First-principles data

| formula | space group | method | K0 [GPa] | lab value |
|---|---|---|---|---|
| Ag2InGaTe2Se2 | C2 | r2SCAN+rVV10 | 50 | - |
| Mg6SiO8 | Fm-3m | PBEsol | 149 | - |
| Zr3AlC2 MAX phase | - | r2SCAN+rVV10 | 152 | - |
| BaGa2O4 | P63 | r2SCAN | 80 | - |
| YMoO3 | Pnma | r2SCAN+U+rVV10 | 190 | - |
| Ti5VFe4 | R-3m | r2SCAN | 174 | - |
| CsLiBrCl | P4/nmm | r2SCAN+rVV10 | 20 | - |
| Na2NiO2 | Cmc21 | r2SCAN+U+rVV10 | 86 | - |
| Sr2Sn3O8 | C2/m | r2SCAN | 114 | - |
| Sr5TaN5 | Pbcm | r2SCAN | 80 | - |
| CaGa2SnAs4 | I-42m | r2SCAN+rVV10 | 56 | - |
| Nb2CrB2 | P4/mbm | r2SCAN | 267 | - |
| Sr10(PO4)6S | P-3 | r2SCAN | 78 | - |
| CrNbO4 | C2/m | r2SCAN | 179 | CrNbO4 (alloy, P42/mnm): bulk modulus = 180 GPa |
| AgCuCdSnSe4 | I-4 | r2SCAN | 55 | - |
| Ca3WO6 | R-3 | r2SCAN | 118 | - |